Task: estimate the DFT-PBEsol result for rock-salt LaSe (No. 225).
Answer: volume 27 Å³ per atom
In experiments on it, the volume is 27.82 Å³/atom (diffraction).